Task: estimate the r²SCAN result for Ti<sub>2</sub>AgIn<sub>4</sub> (I4/mmm).
Answer: V/N 21.8 Å3/atom

Task: estimate the r2SCAN+rVV10 result for RbGdMgSe3 (Cmcm).
Answer: V/N 29.8 Å3/atom

Task: estimate the r2SCAN+rVV10 result for C<sub>12</sub>H<sub>15</sub>ClN<sub>2</sub>OS (P-1).
Answer: V/N 10.1 Å3/atom

Task: estimate the r²SCAN result for hexagonal close-packed technetium.
Answer: V/N 14.2 Å3/atom
As measured, Tc (P63/mmc) has a volume of 14.30 Å³/atom (diffraction).

Q: What does r²SCAN give for Mg<sub>3</sub>NiSi<sub>3</sub> (C2/m)?
A: The V/N is 16.6 Å3/atom.

Q: What does r²SCAN give for Cu<sub>3</sub>CdTi<sub>4</sub>O<sub>12</sub> (Im-3)?
A: The V/N is 10.1 Å3/atom.
As measured, Cu3CdTi4O12 (Im-3) has a volume of 10.09 Å³/atom (diffraction).

Q: What does r2SCAN+rVV10 give for Y<sub>8</sub>GaSb<sub>3</sub>Te<sub>4</sub> (R-3m)?
A: The V/N is 29.0 Å3/atom.

Q: What does r²SCAN give for Pd2AsSe (P21/c)?
A: The V/N is 18.2 Å3/atom.

Task: estimate the r²SCAN result for Li<sub>8</sub>ThO<sub>6</sub> (R-3).
Answer: V/N 10.2 Å3/atom

Task: estimate the r2SCAN+rVV10 result for OsCl3 (R-3m).
Answer: V/N 24.5 Å3/atom

Task: estimate the r²SCAN result for Sr<sub>4</sub>Pd<sub>2</sub>In<sub>3</sub> (C2/m).
Answer: V/N 30.7 Å3/atom

Task: estimate the r2SCAN+rVV10 result for Y<sub>3</sub>GaTe<sub>6</sub> (Cmc2<sub>1</sub>).
Answer: V/N 32.1 Å3/atom

Q: What does r2SCAN+U give for AgNi(CO3)2 (C2/c)?
A: The V/N is 10.5 Å3/atom.

Task: estimate the r²SCAN result for Pd<sub>5</sub>AuSe<sub>8</sub> (F-43m).
Answer: V/N 21.4 Å3/atom

Task: estimate the r²SCAN result for CaCu<sub>2</sub>Zn<sub>5</sub> (Immm).
Answer: V/N 16.4 Å3/atom

Task: estimate the r2SCAN+U result for FeGaSbO<sub>6</sub> (C2/c).
Answer: V/N 10.7 Å3/atom

Q: What does r²SCAN give for RbKBiO<sub>3</sub> (C2/c)?
A: The V/N is 21.0 Å3/atom.

Q: What does r2SCAN+rVV10 give for Na2Pb3PaSe6 (C2/m)?
A: The V/N is 27.6 Å3/atom.

Task: estimate the r2SCAN+rVV10 result for Pb(SCN)2 (C2/c).
Answer: V/N 18.3 Å3/atom
As measured, it has a volume of 18.62 Å³/atom (diffraction).

Q: What does r²SCAN give for Tl2Ba3SrCu2HgO10 (I4mm)?
A: The V/N is 16.5 Å3/atom.

Q: What does r²SCAN give for Hf<sub>2</sub>ZrIr (P4/mmm)?
A: The V/N is 19.9 Å3/atom.

Task: estimate the r²SCAN result for La2Pt4Al3Ge (P-4m2).
Answer: V/N 19.5 Å3/atom

Task: estimate the r²SCAN result for Cr<sub>2</sub>Ni<sub>9</sub>Sb (P4/mmm).
Answer: V/N 11.5 Å3/atom

Q: What does r2SCAN+U+rVV10 give for RbTlCo2Br8 (P-1)?
A: The V/N is 33.1 Å3/atom.

Q: What does r²SCAN give for rhombohedral Y2ScAlS6 (R3, no. 146)?
A: The V/N is 21.8 Å3/atom.

Q: What does r2SCAN+U give for LiSrMoF<sub>6</sub> (P312)?
A: The V/N is 14.4 Å3/atom.

Task: estimate the r²SCAN result for FeCoAs<sub>6</sub> (C2/m).
Answer: V/N 17.6 Å3/atom

Task: estimate the r²SCAN result for Sc2Fe3Si5 (P4/mnc).
Answer: V/N 13.3 Å3/atom

Q: What does r²SCAN give for Ca<sub>2</sub>RuAl<sub>3</sub> (R-3m)?
A: The V/N is 19.6 Å3/atom.

Q: What does r2SCAN+U give for Na<sub>2</sub>Co<sub>2</sub>MnO<sub>6</sub> (C2/m)?
A: The V/N is 10.2 Å3/atom.

Q: What does r²SCAN give for potassium tetracyanoplatinate(II) (Pccn)?
A: The V/N is 19.8 Å3/atom.
As measured, it has a volume of 19.88 Å³/atom (diffraction).

Q: What does r²SCAN give for Ru2HfSi (P4/mmm)?
A: The V/N is 14.5 Å3/atom.